Calculated properties

Q: What does PBEsol give for BaZrAg (P4/nmm)?
A: The density of states within about 0.2 eV of the Fermi level is 1.423 states/eV per atom, the elastic constant C11 is 46.44 GPa, the elastic constant C12 is 22.26 GPa, the elastic constant C13 is 25.49 GPa, the elastic constant C33 is 28.30 GPa and the elastic constant C44 is 12.33 GPa.

Q: What does LDA give for BaLiIn3 (I-4m2) (same cell size and shape as BaZnIn3)?
A: The density of states within about 0.2 eV of the Fermi level is 0.438 states/eV per atom.

Q: What does r2SCAN give for Hf2Al (I4/mcm) (same cell size and shape as Hf2Si)?
A: The density of states within about 0.2 eV of the Fermi level is 0.866 states/eV per atom.

Task: estimate the r2SCAN-L result for Co2IrSi3 (P4/mmm).
Answer: density of states within about 0.2 eV of the Fermi level 0.684 states/eV per atom

Task: estimate the PBEsol result for Ru7Rh (Fm-3m).
Answer: density of states within about 0.2 eV of the Fermi level 0.996 states/eV per atom

Q: What does PBEsol give for Zr2Ti2GeSi (P4mm) (ε_biax = +2% in the (001) plane, all other strains zero)?
A: The density of states within about 0.2 eV of the Fermi level is 0.899 states/eV per atom, the energy relative to the unstrained cell is 13.34 meV/atom and the mean in-plane stress, positive in tension is 5.819 GPa.

Q: What does LDA give for ScZrNi2 (P4/mmm)?
A: The density of states within about 0.2 eV of the Fermi level is 0.962 states/eV per atom and the mean Fermi velocity is 3.882 10⁵ m/s.

Q: What does PBEsol give for Fe7Pd (Im-3m)?
A: The density of states within about 0.2 eV of the Fermi level is 0.808 states/eV per atom, the spin polarisation near the Fermi level is -25.39 %, the shear modulus (Hill average) is 84.79 GPa, the Young's modulus (Hill average) is 221.0 GPa, the elastic constant C11 is 253.5 GPa and the elastic constant C12 is 153.8 GPa.

Q: What does r2SCAN+SOC give for Cu3Ti-type Cu3Sn (-0.8% biaxial strain parallel to (001))?
A: The density of states within about 0.2 eV of the Fermi level is 0.259 states/eV per atom, the energy relative to the unstrained cell is 0.951 meV/atom and the mean in-plane stress, positive in tension is -1.214 GPa.

Q: What does LAK give for CoIn (Pm-3m)?
A: The density of states within about 0.2 eV of the Fermi level is 1.020 states/eV per atom, the mean Fermi velocity is 3.498 10⁵ m/s, the spin polarisation near the Fermi level is -72.39 % and the largest spin moment on one atom is 1.430 μB.

Q: What does PBEsol give for Ni6TaSb (Cmmm) (same cell size and shape as Ni6BiSb)?
A: The density of states within about 0.2 eV of the Fermi level is 0.593 states/eV per atom.

Task: estimate the PBEsol result for V5Mo2 (I4/mmm) (at a pressure of 5 GPa).
Answer: density of states within about 0.2 eV of the Fermi level 1.140 states/eV per atom

Task: estimate the optB88-vdW result for BaPd2P2 (I4/mmm).
Answer: density of states within about 0.2 eV of the Fermi level 0.694 states/eV per atom

Q: What does v2-sregTM give for Mg2CoSn (P63/mmc) (under uniaxial strain of +1% in the [11-20] direction)?
A: The density of states within about 0.2 eV of the Fermi level is 0.582 states/eV per atom.

Q: What does optB88-vdW give for TaMo (Imma)?
A: The density of states within about 0.2 eV of the Fermi level is 0.583 states/eV per atom and the mean Fermi velocity is 6.297 10⁵ m/s.

Task: estimate the MS1 result for Ti2InSi (P4/mmm).
Answer: density of states within about 0.2 eV of the Fermi level 0.463 states/eV per atom

Task: estimate the LDA result for Pd7Ag (Fm-3m) (remark: doubtful).
Answer: density of states within about 0.2 eV of the Fermi level 1.574 states/eV per atom

Q: What does LDA give for L12 MnNi3 (Pm-3m) (under uniaxial strain of +2% in the [001] direction)?
A: The density of states within about 0.2 eV of the Fermi level is 1.329 states/eV per atom, the mean Fermi velocity is 2.072 10⁵ m/s, the spin polarisation near the Fermi level is 27.69 %, the largest spin moment on one atom is 2.713 μB, the energy relative to the unstrained cell is 2.638 meV/atom and the uniaxial stress, positive in tension is 4.131 GPa.
In the lab, unstrained MnNi3 (Pm-3m) shows an ordered moment of 3.5 μB (for Mn, roughly).

Q: What does r2SCAN+SOC give for Ta8In (I4/mmm)?
A: The density of states within about 0.2 eV of the Fermi level is 0.951 states/eV per atom.

Q: What does optB88-vdW give for LaAuZn2Sn (Imm2)?
A: The density of states within about 0.2 eV of the Fermi level is 0.366 states/eV per atom.

Task: estimate the PBEsol+SOC result for V2PtGa (P4/mmm).
Answer: density of states within about 0.2 eV of the Fermi level 1.023 states/eV per atom and mean Fermi velocity 2.991 10⁵ m/s

Q: What does HISS give for ScNi4Cu (F-43m) (at a pressure of 2 GPa)?
A: The density of states within about 0.2 eV of the Fermi level is 0.396 states/eV per atom.

Q: What does HSE12s give for VAl2 (Cmmm)?
A: The density of states within about 0.2 eV of the Fermi level is 0.350 states/eV per atom, the shear modulus (Hill average) is 81.12 GPa, the Young's modulus (Hill average) is 202.8 GPa, the Poisson's ratio (Hill average) is 0.250, the longitudinal speed of sound in a polycrystal is 7.735 km/s and the transverse speed of sound in a polycrystal is 4.464 km/s.

Q: What does r2SCAN give for Ga2NSb (Pmc21)?
A: The density of states within about 0.2 eV of the Fermi level is 0.173 states/eV per atom.